Computed values

At the HSE06 level, intermetallic Ta3Cr in P4/mmm, no. 123 shows a cell volume per atom of 16.5 Å³ per atom.
At the MACE-MPA-0 (machine-learned potential) level, intermetallic Ti3CuAl2 in P2/m, no. 10 shows a cell volume per atom of 15.6 Å³ per atom.
According to MACE-MPA-0 (machine-learned potential), intermetallic BaMgAu in P-62m, no. 189 has a cell volume per atom of 30.1 Å³ per atom.
According to r2SCAN+rVV10, Tl4ZrSe4 in C2/m has a cell volume per atom of 28.6 Å³ per atom. As measured, Tl4ZrSe4 (P-1) has a volume of 28.50 Å³/atom (296 K, diffraction).
At the r2SCAN level, intermetallic Ba2In in Pnma, no. 62 shows a cell volume per atom of 44.2 Å³ per atom.
According to PET-MAD-S 1.6 (machine-learned potential), Pd7Pb8 in P2/m has a cell volume per atom of 22.2 Å³ per atom.
According to MACE-MPA-0 (machine-learned potential), Hf6Fe5Co in Immm has a cell volume per atom of 15.4 Å³ per atom.
At the PET-OMAD-S (machine-learned potential) level, MgZn3Cd2S2Se4 in Cm, no. 8 shows a cell volume per atom of 23.6 Å³ per atom.
According to PBEsol, BaMo2F8 (barium molybdenum fluoride) in Immm, no. 71 (remark: not the ground state) has a cell volume per atom of 14.5 Å³ per atom.
At the r2SCAN level, MoW3Sb6 (molybdenum tungsten antimonide) in Cm, no. 8 shows a cell volume per atom of 21.4 Å³ per atom.
At the PBEsol level, YLuF6 (yttrium lutetium fluoride) in Fm-3m, no. 225 shows a cell volume per atom of 19.9 Å³ per atom.
According to SevenNet-l3i5 (machine-learned potential), intermetallic TaNbWMo3 in P2_1/m, no. 11 has a cell volume per atom of 16.7 Å³ per atom.
According to PET-OMat-S (machine-learned potential), Rb2YScS4 (rubidium yttrium scandium sulfide) in P-3m1, no. 164 has a cell volume per atom of 26.2 Å³ per atom.
According to PBEsol, Au6InSb (gold indium antimonide) in Pmm2, no. 25 has a cell volume per atom of 18.4 Å³ per atom.
At the r2SCAN level, Be2HgZn3S6 (beryllium mercury zinc sulfide) in C2, no. 5 shows a cell volume per atom of 18.5 Å³ per atom.
According to HSE06, LaYSbO4I in I4/mmm, no. 139 has a cell volume per atom of 18.3 Å³ per atom.